DFT results

Calculations on orthorhombic BiKO$_6$Ru$_2$ [Imm2, No. 44] (-4.5% [001] uniaxial strain) with r²SCAN yield an a of 5.690 angstrom, a cell parameter along the b axis of 7.831 angstrom, a length of lattice vector c of 5.380 angstrom, a ρ of 7.567 g/cm3, an average distance from each atom to its closest neighbor of 2.066 angstrom and a minimum first-shell coordination distance d$_{min}$ of K of 2.452 angstrom. Calculations on hexagonal FeTe$_2$Zr$_6$ [P$\bar{6}$2m, No. 189] ((0001) biaxial strain, ε = -1.5%) with GGA-PBE yield an a of 7.717 angstrom, a length of lattice vector c of 3.650 angstrom, a ρ of 7.573 g/cm3, an average distance from each atom to its closest neighbor of 2.806 angstrom, a minimum first-shell coordination distance d$_{min}$ of Fe of 2.596 angstrom and a first-shell Fe bond distance (max.) of 2.596 angstrom. As measured, unstrained FeTe2Zr6 (P-62m) has a = 7.752, c = 3.626 Å (single crystal, single-crystal diffraction). Calculations on SrZrO3 [Amm2] with GGA-PBE yield an a of 4.158 angstrom, a cell parameter along the b axis of 5.881 angstrom, a length of lattice vector c of 5.936 angstrom, a ρ of 5.191 g/cm3, an average distance from each atom to its closest neighbor of 2.172 angstrom and a minimum Zr–neighbor distance d$_{min}$ of 2.042 angstrom. In experiments on SrZrO3 (orthorhombic-I perovskite, Pnma), the density is 5.46 g/cm³ (298 K, theoretical density). Calculations on monoclinic ordered Ga$_{0.25}$Al$_{0.75}$N [Pm, No. 6] ((010) biaxial strain, ε = -2%) with GGA-PBEsol yield an a of 4.943 angstrom, a cell parameter along the b axis of 3.175 angstrom, a length of lattice vector c of 5.310 angstrom, a ρ of 4.119 g/cm3, an average distance from each atom to its closest neighbor of 1.879 angstrom and a minimum first-shell coordination distance d$_{min}$ of N of 1.862 angstrom. Calculations on tetragonal CoLa$_2$MnSi$_2$ [P$\bar{4}$m2, No. 115] (+2.4% [110] uniaxial strain) with GGA-PBEsol yield an a of 4.106 angstrom, a length of lattice vector c of 6.946 angstrom, a ρ of 6.351 g/cm3, an average distance from each atom to its closest neighbor of 2.555 angstrom, a minimum first-shell coordination distance d$_{min}$ of Si of 2.337 angstrom and a first-shell Si bond distance (max.) of 2.337 angstrom. Calculations on Co7Pd3 [P3m1] (+1% uniaxial strain along [1-100]) with GGA-PBE yield an a of 2.640 angstrom, a length of lattice vector c of 20.79 angstrom, a ρ of 9.752 g/cm3, an average distance from each atom to its closest neighbor of 2.503 angstrom, a minimum first-shell coordination distance d$_{min}$ of Co of 2.422 angstrom and a first-shell Co bond distance (max.) of 2.671 angstrom. With PBE+U, we obtain for hexagonal Cs$_2$F$_9$Ni$_3$Rb [P6$_3$/mmc, No. 194] an a of 6.063 angstrom and a length of lattice vector c of 14.62 angstrom. Calculations on Ti8C5 [R-3m] (at 4 GPa) with GGA-PBE yield an a of 6.092 angstrom, a length of lattice vector c of 14.74 angstrom, a ρ of 4.657 g/cm3, an average distance from each atom to its closest neighbor of 2.105 angstrom, a minimum first-shell coordination distance d$_{min}$ of Ti of 2.095 angstrom and a first-shell Ti bond distance (max.) of 2.150 angstrom. When Ti8C5 (trigonal ordered, R-3m) at ambient pressure is measured, a = 6.115, c = 14.9 Å. Calculations on AuCuSnBi [P2/m] (+0.8% uniaxial strain along [010]) with GGA-PBE yield an a of 5.342 angstrom, a cell parameter along the b axis of 4.482 angstrom, a length of lattice vector c of 7.665 angstrom, a ρ of 10.64 g/cm3, an average distance from each atom to its closest neighbor of 2.753 angstrom and a minimum first-shell coordination distance d$_{min}$ of Au of 2.671 angstrom. With r²SCAN, we obtain for tetragonal ordered Hf$_{0.4}$Ti$_{0.6}$N [I4/mmm, No. 139] an a of 3.087 angstrom, a length of lattice vector c of 21.93 angstrom, a ρ of 9.069 g/cm3 and an average distance from each atom to its closest neighbor of 2.139 angstrom. Calculations on trigonal C$_3$Ta$_2$V [P$\bar{3}$m1, No. 164] with GGA-PBEsol yield an a of 3.088 angstrom, a length of lattice vector c of 7.464 angstrom, a ρ of 12.09 g/cm3 and an average distance from each atom to its closest neighbor of 2.159 angstrom. Calculations on monoclinic I$_3$La$_5$Si$_5$ [C2/m, No. 12] ((001) biaxial strain, ε = -2%) with GGA-PBEsol yield an a of 23.36 angstrom, a cell parameter along the b axis of 4.114 angstrom, a length of lattice vector c of 15.93 angstrom, a ρ of 5.620 g/cm3, an average distance from each atom to its closest neighbor of 2.838 angstrom and a minimum first-shell coordination distance d$_{min}$ of Si of 2.352 angstrom.